First-principles data

Task: estimate the r2SCAN result for hexagonal InLaSr (P63/mmc).
Answer: unit-cell edge length a 5.700 Å and lattice constant c 7.398 Å

Q: What does r2SCAN give for a carbon substitutional on nitrogen (site 4 of 5) in monoclinic Al4N5Sc (Cm) (site fraction 1/15)?
A: The unit-cell edge length a is 10.44 Å, the lattice constant b is 3.172 Å, the lattice constant c is 7.813 Å, the average bond length at the dopant site (4 nearest neighbors) is 2.030 Å and the change in cell volume per atom is 1.070 %.

Q: What does r2SCAN give for an antimony substitutional on tellurium in monoclinic Cu2HgSe2SiTe2 (C2) (site fraction 1/8)?
A: The unit-cell edge length a is 12.78 Å, the lattice constant b is 5.945 Å, the lattice constant c is 5.940 Å, the average bond length at the dopant site (4 nearest neighbors) is 2.588 Å and the change in cell volume per atom is -0.070 %.

Task: estimate the PBEsol result for a zirconium substitutional on platinum in L12-ordered CoPt3 (site fraction 1/24).
Answer: unit-cell edge length a 3.842 Å, average bond length at the dopant site (12 nearest neighbors) 2.731 Å and change in cell volume per atom 0.940 %

Task: estimate the HSE06 result for Al2CO (I-42d).
Answer: unit-cell edge length a 4.406 Å, lattice constant c 9.176 Å, theoretical density 3.057 g/cc, mean nearest-neighbour distance 1.922 Å and shortest nearest-neighbor distance 1.909 Å
When Al2CO (wurtzite type, P63mc) is measured, the density is 3.09 g/cm³ (X-ray density, x-ray diffraction).

Task: estimate the r2SCAN result for a lead substitutional on magnesium (14-fold site) in tetragonal GeLa4Mg3 (P4/mmm) (site fraction 1/12).
Answer: unit-cell edge length a 3.981 Å, lattice constant c 15.24 Å, average bond length at the dopant site (14 nearest neighbors) 3.701 Å and change in cell volume per atom 0.052 %

Task: estimate the r²SCAN+D3(BJ) result for an antimony substitutional on zirconium in 1T-zirconium ditelluride (site fraction 1/9).
Answer: unit-cell edge length a 4.035 Å, lattice constant c 6.631 Å, average bond length at the dopant site (6 nearest neighbors) 2.995 Å and change in cell volume per atom 1.490 %

Task: estimate the r2SCAN result for tetragonal Co8Ta (I4/mmm).
Answer: unit-cell edge length a 7.600 Å, lattice constant c 3.552 Å, theoretical density 10.56 g/cc, mean nearest-neighbour distance 2.423 Å and shortest nearest-neighbor distance 2.403 Å

Q: What does r2SCAN give for an yttrium substitutional in alpha-tantalum (6.25% Y-doped)?
A: The unit-cell edge length a is 3.337 Å, the average bond length at the dopant site (8 nearest neighbors) is 2.981 Å and the change in cell volume per atom is 2.704 %.

Q: What does r2SCAN give for Y8P3Se4S (R-3m)?
A: The unit-cell edge length a is 8.020 Å and the lattice constant c is 20.03 Å.

Task: estimate the r2SCAN result for a tungsten substitutional on vanadium in monoclinic copper(II) orthovanadate (P21/c) (site fraction 1/4) (remark: not the ground state).
Answer: unit-cell edge length a 6.293 Å, lattice constant b 8.008 Å, lattice constant c 6.516 Å, average bond length at the dopant site (4 nearest neighbors) 1.785 Å and change in cell volume per atom 3.190 %

Task: estimate the r2SCAN result for a silicon substitutional on sulfur in kesterite-type CZTS (site fraction 1/16).
Answer: unit-cell edge length a 5.405 Å, lattice constant c 10.91 Å, average bond length at the dopant site (4 nearest neighbors) 2.386 Å and change in cell volume per atom 0.507 %

Task: estimate the r2SCAN result for a silver substitutional on platinum in tetragonal PdPtSn4 (P4/mmm) (site fraction 1/4).
Answer: unit-cell edge length a 4.606 Å, lattice constant c 6.513 Å, average bond length at the dopant site (8 nearest neighbors) 2.870 Å and change in cell volume per atom 1.399 %

Q: What does r2SCAN give for a lead substitutional on iron (site 2 of 2) in hexagonal BaFeO3 (site fraction 1/6)?
A: The unit-cell edge length a is 5.707 Å, the lattice constant c is 14.12 Å, the average bond length at the dopant site (6 nearest neighbors) is 2.156 Å and the change in cell volume per atom is 6.377 %.

Q: What does r2SCAN give for rhombohedral K5LiSb2 (R-3m)?
A: The unit-cell edge length a is 5.988 Å, the lattice constant c is 29.27 Å, the theoretical density is 2.444 g/cc, the mean nearest-neighbour distance is 3.250 Å and the shortest nearest-neighbor distance is 2.630 Å.

Q: What does PBEsol give for Ir substituting for Pt (11-fold site) in Pt2Si (P31m) (1 in 18)?
A: The unit-cell edge length a is 6.491 Å, the lattice constant c is 3.562 Å, the average bond length at the dopant site (11 nearest neighbors) is 2.702 Å and the change in cell volume per atom is 0.054 %.

Q: What does r2SCAN give for monoclinic PPt6Y2 (C2/m)?
A: The unit-cell edge length a is 9.665 Å, the lattice constant b is 5.590 Å and the lattice constant c is 6.006 Å.

Task: estimate the HSE06 result for an iron substitutional on titanium in monoclinic barium orthotitanate (site fraction 1/4).
Answer: unit-cell edge length a 6.162 Å, lattice constant b 7.664 Å, lattice constant c 11.76 Å, average bond length at the dopant site (4 nearest neighbors) 1.776 Å and change in cell volume per atom -1.034 %

Task: estimate the r2SCAN result for trigonal HgMg3Te6Zn2 (P3m1).
Answer: unit-cell edge length a 4.488 Å and lattice constant c 22.23 Å

Q: What does r2SCAN give for a boron substitutional on gallium in 3C-gallium phosphide (site fraction 1/27)?
A: The unit-cell edge length a is 5.419 Å, the average bond length at the dopant site (4 nearest neighbors) is 2.085 Å and the change in cell volume per atom is -1.790 %.

Task: estimate the r²SCAN+D3(BJ) result for monoclinic Bi2GaSb3Te9 (Cm).
Answer: unit-cell edge length a 20.86 Å, lattice constant b 4.250 Å, lattice constant c 14.27 Å, theoretical density 6.745 g/cc, mean nearest-neighbour distance 2.948 Å and ∠(a, c) of the conventional cell 128.8 deg

Q: What does PBEsol give for tetragonal yttrium orthovanadate (I41/amd)?
A: The unit-cell edge length a is 7.108 Å and the lattice constant c is 6.239 Å.
When YVO4 (I41/amd) is measured, a = 7.107, c = 6.303 Å (295 K, powder XRD).

Q: What does r2SCAN give for trigonal AsGa3N2 (P3m1)?
A: The unit-cell edge length a is 3.438 Å and the lattice constant c is 17.19 Å.

Q: What does PBEsol give for rhombohedral In2Se6Ta3 (R32)?
A: The unit-cell edge length a is 5.957 Å, the lattice constant c is 24.60 Å, the theoretical density is 8.212 g/cc, the mean nearest-neighbour distance is 2.685 Å and the shortest nearest-neighbor distance is 2.582 Å.